When ordered In₀.₂Ga₀.₂Al₀.₆As(112̄0) surface (space group R3m) (8.2-Å-thick slab) is calculated with HSE, the calculated smallest direct gap is 2.080 eV.

We ran GGA-PBE on ordered Hf₀.₅Ti₀.₅O₂(100) surface (space group P4̄2₁m) (9.3-Å-thick slab) and found that its calculated smallest direct gap is 3.008 eV.

We ran r2SCAN+D3(BJ)-ATM on the (110) surface of HfSiO4 (space group I41/amd) (7.0 Å film) and found that its calculated smallest direct gap is 4.875 eV.

In the lab, bulk Sn (α (gray tin), Fd-3m) shows a band gap of 0.0 eV (zero-gap). When hexagonal diamond Sn(0001) surface (H-passivated thin film, t = 7.7 Å) is calculated with r2SCAN+D3(BJ), the calculated smallest direct gap is 0.292 eV.

When bulk S2W (3R, R3m) is measured, the smallest direct gap is 2.06 eV (77 K, A exciton transition energy, exciton binding not added). We ran vdW-DF on a two-dimensional crystal of 3R-S₂W (space group R3m) (3 layers thick) and found that its calculated smallest direct gap is 1.619 eV.

When a sheet of AuBr (space group P42/ncm) (3 layers) is calculated with DFT-LDA, the calculated smallest direct gap is 1.456 eV.

We ran HSE on B₂NP(112̄0) surface (space group R3m) (8.7-Å-thick slab) and found that its calculated smallest direct gap is 1.851 eV.

As measured, bulk GaN (P63mc) has a band gap of 3.45 eV (298 K, direct). When wurtzite GaN(101̄0) surface (space group P6₃mc) (13.8-Å-thick slab) is calculated with GGA-PBEsol, the calculated smallest direct gap is 1.621 eV.

We ran r²SCAN on the (001) surface of MgTiN2 (space group Pnma) (3.6 Å film) and found that its calculated smallest direct gap is 2.496 eV.

In the lab, GaLiO2 (Pna21) shows a band gap of 5.6 eV (powder, optical band gap). We ran HSE06@PBE on GaLiO₂ (space group P4/mmm) and found that its calculated smallest direct gap is 2.393 eV.

When YInB2N4 (space group Cm) is calculated with HSE06@PBE, the calculated smallest direct gap is 1.879 eV.

Measurements on bulk Bi2Se2Te (alloy, R-3m) find a band gap of 0.25 eV (ARPES at 10-80 K). When a two-dimensional crystal of tetradymite-type Bi₂Se₂Te (1 layer thick) is calculated with PBE0@PBE, the calculated smallest direct gap is 2.523 eV.

When a two-dimensional crystal of HfSSe (space group Cm) (2 layers thick) is calculated with r²SCAN, the calculated smallest direct gap is 1.125 eV.

When Sr2H3I (space group P-3m1) is calculated with HSE, the calculated smallest direct gap is 3.552 eV.

When AlInO₃(100) surface (space group C2/m) (12.8-Å-thick slab) is calculated with GGA-PBE, the calculated smallest direct gap is 2.465 eV.

When BaBiClSr(110) surface (space group P4/mmm) (9.9-Å-thick slab) is calculated with GGA-PBEsol, the calculated smallest direct gap is 0.342 eV.

We ran HSE06@PBE on PbSeSnTe(112̄0) surface (space group R3m) (6.7-Å-thick slab) and found that its calculated smallest direct gap is 1.147 eV.

We ran HSE06@PBE on BaCP₂(101̄0) surface (space group R3̄m) (6.0-Å-thick slab) and found that its calculated smallest direct gap is 0.744 eV.

Experiment gives bulk Bi2GeTe4 (R-3m) a band gap of 0.23 eV. When a two-dimensional crystal of Bi₂GeTe₄ (space group R3̄m) (2 layers thick) is calculated with LAK, the calculated smallest direct gap is 0.919 eV.

When bulk O2Sn (rutile, P42/mnm) is measured, the band gap is 3.5 eV. We ran SCAN on rutile O₂Sn(110) surface (space group P4₂/mnm) (10.1-Å-thick slab) and found that its calculated smallest direct gap is 1.135 eV.

In experiments on GaP (P63mc), the band gap is 2.19 eV (nanostructure, film, 10 K, photoluminescence excitation). When wurtzite GaP is calculated with r²SCAN, the calculated smallest direct gap is 1.886 eV.

We ran HSE06@PBE on a (100) film of Mg2Ge3O8 (about 10 Å thick (on the ordered crystal's own axes)) and found that its calculated smallest direct gap is 5.211 eV.

We ran GGA-PBE on a two-dimensional crystal of GeSb₂SeTe₃ (space group R3m) (2 layers thick) (remark: doubtful: the gap is so narrow that the bands may be crossed or inverted) and found that its calculated smallest direct gap is 0.103 eV.

We ran PBEsol+D3(BJ) on CaH2O2 (space group P-3m1) and found that its calculated smallest direct gap is 4.358 eV.

When a two-dimensional crystal of GaIn₂Se₃ (space group P1) (2 layers thick) is calculated with DFT-LDA, the calculated smallest direct gap is 1.105 eV.

We ran GGA-PBE on K2BrI (space group P4/mmm) and found that its calculated smallest direct gap is 3.383 eV.

When FLuO(0001) surface (space group R3̄m) (18.6-Å-thick slab) is calculated with DFT-LDA, the calculated smallest direct gap is 4.873 eV.

We ran GLLB-SC on the (100) surface of Ga3PAs2 (space group Imm2) (5.9 Å film) and found that its calculated smallest direct gap is 1.350 eV.

We ran HSE06@PBE on a two-dimensional crystal of MgO₆Sn₅ (space group Pm) (2 layers thick) and found that its calculated smallest direct gap is 2.382 eV.

Measurements on bulk GeS (Pnma) find a smallest direct gap of 1.6 eV (single crystal, room-temperature absorption). When a sheet of orthorhombic GeS (space group Pnma) (4 layers) is calculated with HSE06@PBE, the calculated smallest direct gap is 1.950 eV.

When Cs₂I₆Sn(111) surface (space group Fm3̄m) (13.3-Å-thick slab) is calculated with PBEsol+D3(BJ), the calculated smallest direct gap is 0.246 eV.

When a two-dimensional crystal of MoSSe (space group P3̄m1) (4 layers thick) is calculated with HSE06@PBE, the calculated smallest direct gap is 2.223 eV.